Al2NiCo (#123) was studied in revTPSS, where its calculated band gap Eg equals 0.00 eV.

TiBr2 (titanium(II) bromide) (#225) was studied in DFT (r2SCAN), where its calculated band gap Eg equals 1.77 eV.

Within DFT-PBEsol, Ni2CaP2 (#139) (constrained to the YNi2P2 lattice) is found to have a calculated band gap Eg of 0.00 eV.

Within DFT-PBE, Si2GeSn (#115) ((001) biaxial strain, ε = -1.5%) (remark: doubtful: the gap is so narrow that the bands may be crossed or inverted) is found to have a calculated band gap Eg of 0.10 eV.

vacancy-ordered double perovskite cesium hexabromotellurate(IV) (#225) was studied in HSE06@PBE, where its calculated band gap Eg equals 2.69 eV. As measured, it has an optical gap of 2.68 eV (powder, UV-visible absorption).

wurtzite aluminium nitride was studied in GW (G₀W₀@PBEsol), where its calculated band gap Eg equals 5.78 eV. When it is measured, the band gap is 6.2 eV (2H, direct).

Within PBE+D3(BJ), Ca2N (R-3m) (+1.5% biaxial strain in the (0001) plane, other dimensions held) is found to have a calculated band gap Eg of 0.00 eV.

Within DFT-PBE, Mg2Si (dimagnesium silicide) (#225) is found to have a calculated band gap Eg of 0.20 eV. As measured, it has a band gap of 0.77 eV (cubic).

Within DFT-PBE, ZnO (zinc monoxide) (#216) is found to have a calculated band gap Eg of 0.63 eV. Measurements on it find a band gap of 3.27 eV (zinc blende).

LiH (Fm-3m) was studied in HSE06@PBE, where its calculated band gap Eg equals 3.97 eV.

InAgAu2 (#156) was studied in DFT (LDA), where its calculated band gap Eg equals 0.00 eV.

1T-stannic sulfide ((0001) biaxial strain, ε = +1%) was studied in GW (G₀W₀@PBE), where its calculated band gap Eg equals 1.80 eV. In the lab, unstrained SnS2 (2H, P-3m1) shows a band gap of 2.2 eV (indirect).